Simulation summary

MoZr2N3 (P-3m1) was studied in PET-OMat-S (machine-learned potential), where its C44 equals 171.9 GPa, its polycrystalline Poisson's ratio ν (Hill average) equals 0.345, its aggregate compressional wave velocity VP equals 6.850 km/s, its vt (polycrystal) equals 3.333 km/s and its Debye characteristic temperature from elastic data equals 495.0 K. Within DFT-PBE, rock-salt TiN (Fm-3m) is found to have a C44 of 163.2 GPa, a polycrystalline Poisson's ratio ν (Hill average) of 0.228, an aggregate compressional wave velocity VP of 9.924 km/s, a vt (polycrystal) of 5.892 km/s and a Debye characteristic temperature from elastic data of 914.6 K. When it is measured, the C44 is 163 GPa (cubic), the Poisson's ratio is 0.19 (cubic), the longitudinal speed of sound is 9.4 km/s (Brillouin scattering), the transverse speed of sound is 5.72 km/s (Brillouin scattering) and the Debye temperature is 636 K (B1, calorimetric, computed per mole of metal atoms only, low-temperature specific heat). Within MACE-MPA-0 (machine-learned potential), Sr3HfMoO7 (I4mm) is found to have a C44 of 55.66 GPa. Within PET-OMat-S (machine-learned potential), SnSi4C5 (I-4m2) is found to have a C44 of 183.0 GPa. Within DFT-PBEsol, ZrZn3 (Pm-3m) (on the lattice of TiZn3) is found to have a C44 of 110.3 GPa, a polycrystalline Poisson's ratio ν (Hill average) of 0.321, an aggregate compressional wave velocity VP of 5.722 km/s, a vt (polycrystal) of 2.938 km/s and a Debye characteristic temperature from elastic data of 403.0 K. Within PET-OMat-S+D3(BJ) (machine-learned potential), trigonal Ga3 In1 Se4 (P3m1) is found to have a C44 of 9.60 GPa and a polycrystalline Poisson's ratio ν (Hill average) of 0.253. Within PET-OMat-S (machine-learned potential), hexagonal C1 N2 Nb2 Ti1 (P-6m2) is found to have a C44 of 125.9 GPa, a polycrystalline Poisson's ratio ν (Hill average) of 0.250, an aggregate compressional wave velocity VP of 8.424 km/s, a vt (polycrystal) of 4.866 km/s and a Debye characteristic temperature from elastic data of 724.6 K. Within PET-OMat-S (machine-learned potential), In3NPAs (P3m1) is found to have a C44 of 24.98 GPa, a polycrystalline Poisson's ratio ν (Hill average) of 0.313, a calculated Vickers hardness (empirical relation) of 4.063 GPa, an aggregate compressional wave velocity VP of 4.273 km/s, a vt (polycrystal) of 2.231 km/s and a Debye characteristic temperature from elastic data of 258.4 K. Within optB88-vdW, rhombohedral Ag1 Ga1 O2 (R-3m) (on the lattice of AgInO2) is found to have a C44 of 25.46 GPa and a polycrystalline Poisson's ratio ν (Hill average) of 0.348. tetragonal Al1 Ce2 Fe1 O6 (P4/mmm) was studied in PET-OMat-S (machine-learned potential), where its C44 equals 86.60 GPa, its polycrystalline Poisson's ratio ν (Hill average) equals 0.176, its aggregate compressional wave velocity VP equals 5.860 km/s, its vt (polycrystal) equals 3.674 km/s and its Debye characteristic temperature from elastic data equals 535.6 K. rhombohedral Al1 In1 O3 (R-3c) was studied in SevenNet-l3i5 (machine-learned potential), where its C44 equals 86.59 GPa, its polycrystalline Poisson's ratio ν (Hill average) equals 0.341, its aggregate compressional wave velocity VP equals 6.406 km/s, its vt (polycrystal) equals 3.148 km/s and its Debye characteristic temperature from elastic data equals 484.2 K. Within EAM (force field), tetragonal Ag1 Co1 (P4/nmm) is found to have a C44 of 69.66 GPa, a polycrystalline Poisson's ratio ν (Hill average) of 0.347, an aggregate compressional wave velocity VP of 4.495 km/s, a vt (polycrystal) of 2.173 km/s and a Debye characteristic temperature from elastic data of 300.2 K. Within MACE-MPA-0 (machine-learned potential), Zr4AlC3 (P63/mmc) is found to have a C44 of 125.4 GPa, a polycrystalline Poisson's ratio ν (Hill average) of 0.227, an aggregate compressional wave velocity VP of 7.820 km/s, a vt (polycrystal) of 4.646 km/s and a Debye characteristic temperature from elastic data of 617.5 K. trigonal Ir1 Ni1 Ru1 Si6 (P3m1) was studied in MACE-MPA-0 (machine-learned potential), where its C44 equals 25.52 GPa. Cu3Au-type Mg3In was studied in DFT-PBEsol, where its C44 equals 21.81 GPa, its polycrystalline Poisson's ratio ν (Hill average) equals 0.292, its aggregate compressional wave velocity VP equals 4.473 km/s, its vt (polycrystal) equals 2.426 km/s and its Debye characteristic temperature from elastic data equals 287.3 K. rhombohedral C2 N3 Nb5 (R-3m) was studied in PET-OMAD-S (machine-learned potential), where its C44 equals 158.4 GPa. CsTi2P2 (I4/mmm) was studied in PET-OMat-S (machine-learned potential), where its C44 equals 8.38 GPa, its polycrystalline Poisson's ratio ν (Hill average) equals 0.288, its aggregate compressional wave velocity VP equals 3.777 km/s, its vt (polycrystal) equals 2.062 km/s and its Debye characteristic temperature from elastic data equals 227.9 K. rhombohedral Mg2 Se1 Te3 Zn2 (R3m) was studied in PET-OMAD-S (machine-learned potential), where its C44 equals 12.42 GPa, its polycrystalline Poisson's ratio ν (Hill average) equals 0.342, its aggregate compressional wave velocity VP equals 3.716 km/s, its vt (polycrystal) equals 1.822 km/s and its Debye characteristic temperature from elastic data equals 198.7 K. Within MACE-MPA-0 (machine-learned potential), tetragonal Au1 La1 O6 Ti2 (P4/mmm) is found to have a C44 of 35.81 GPa. Within DFT (r2SCAN), NbAs (I41md) is found to have a C44 of 90.08 GPa, a polycrystalline Poisson's ratio ν (Hill average) of 0.267, an aggregate compressional wave velocity VP of 6.129 km/s, a vt (polycrystal) of 3.458 km/s and a Debye characteristic temperature from elastic data of 440.4 K. Measurements on it find a Debye temperature of 450 K (Weyl semimetal phase, single crystal, calorimetric, thermal relaxation calorimetry). tetragonal Ge1 S1 Se1 Sn1 (P4/mmm) was studied in PET-MAD-S 1.6 (machine-learned potential), where its C44 equals 16.69 GPa, its polycrystalline Poisson's ratio ν (Hill average) equals 0.273, its aggregate compressional wave velocity VP equals 4.190 km/s, its vt (polycrystal) equals 2.343 km/s and its Debye characteristic temperature from elastic data equals 270.3 K. tetragonal Mn2 Ni3 Rh3 (P-4m2) was studied in MACE-MPA-0 (machine-learned potential), where its C44 equals 123.5 GPa, its polycrystalline Poisson's ratio ν (Hill average) equals 0.282, its aggregate compressional wave velocity VP equals 5.827 km/s, its vt (polycrystal) equals 3.213 km/s and its Debye characteristic temperature from elastic data equals 454.8 K. tetragonal Co9 Ta2 Ti1 (P4/mmm) was studied in PET-OMat-S (machine-learned potential), where its C44 equals 160.8 GPa, its polycrystalline Poisson's ratio ν (Hill average) equals 0.282, its aggregate compressional wave velocity VP equals 5.754 km/s, its vt (polycrystal) equals 3.170 km/s and its Debye characteristic temperature from elastic data equals 461.7 K. trigonal As1 Ga3 N1 P1 (P3m1) was studied in PET-MAD-S 1.6 (machine-learned potential), where its C44 equals 46.42 GPa, its polycrystalline Poisson's ratio ν (Hill average) equals 0.274, its calculated Vickers hardness (empirical relation) equals 7.437 GPa, its aggregate compressional wave velocity VP equals 5.582 km/s, its vt (polycrystal) equals 3.115 km/s and its Debye characteristic temperature from elastic data equals 394.4 K.